- CsK2Br3 in P-3m1: N12 cell volume per atom 40.3 Å3/atom
- Hf3TiC2Si2 in P3m1: r2SCAN+rVV10 cell volume per atom 14.7 Å3/atom
- Bi3AlTe6 in R3m: GFN1-xTB (tight binding) cell volume per atom 28.3 Å3/atom
- YTlSe3 in R3m: rev-vdW-DF2 cell volume per atom 29.2 Å3/atom
- MgCdZnTe3 in R3m: DFT (r2SCAN) cell volume per atom 32.5 Å3/atom
- β-BaZrP2O8: r2SCANh+SOC cell volume per atom 15.1 Å3/atom
- RhPt2Cu in Pmmm: SevenNet-0 (machine-learned potential) cell volume per atom 14.5 Å3/atom
- YAu2Al in Fm-3m: DFT (LDA) cell volume per atom 18.6 Å3/atom
- HfVO4 in I41md: SevenNet-0 (machine-learned potential) cell volume per atom 11.6 Å3/atom
- zinc monosulfide in R3m: DFT-PBEsol cell volume per atom 19.2 Å3/atom [measured: ZnS (16-layer polytype, P63mc): volume = 19.78 Å³/atom (diffraction)]
- Ni3Sn2Pb in R32: HSE12 cell volume per atom 17.3 Å3/atom
- Ta2VAlN2 in P4/nmm: DFT (LDA) cell volume per atom 11.5 Å3/atom
- As3PTe6 in Cm: PET-MAD-S 1.6+D3(BJ) (machine-learned potential) cell volume per atom 28.8 Å3/atom
- BaIr2B2 in Fddd: DFT-PBEsol cell volume per atom 15.8 Å3/atom
- LiSnAs in R-3m: rVV10 cell volume per atom 23.5 Å3/atom
- rutile tin(IV) oxide, uniaxial strain ε = -3% along [110]: rigid-ion Morse (force field) cell volume per atom 11.7 Å3/atom [measured: unstrained SnO2 (P42/mnm): volume = 11.91 Å³/atom (diffraction)]
- chalcopyrite lithium indium ditelluride: PBEsol+D3(BJ) cell volume per atom 30.7 Å3/atom
- Cu3Sn in I4/mmm: hybrid DFT (HSE06) cell volume per atom 14.4 Å3/atom [measured: Cu3Sn (Cmcm): volume = 14.29 Å³/atom (293 K, diffraction)]
- CaPbCdO2Cl2 in Cm: SevenNet-l3i5 (machine-learned potential) cell volume per atom 21.8 Å3/atom
- indium metal in Cmcm: DFT-PBEsol cell volume per atom 25.8 Å3/atom [measured: In (I4/mmm): volume = 26.02 Å³/atom (diffraction)]
- Hf2Si3C4Ge in R3m, at a pressure of 6 GPa: DFT-PBEsol cell volume per atom 13.6 Å3/atom
- Na2TaNbO6 in Imm2: DFT (r2SCAN) cell volume per atom 12.4 Å3/atom
- Li2TlCl3 in Immm: PET-MAD-S 1.6 (machine-learned potential) cell volume per atom 22.5 Å3/atom
- CaRu2S5O in Cm: DFT (r2SCAN) cell volume per atom 16.7 Å3/atom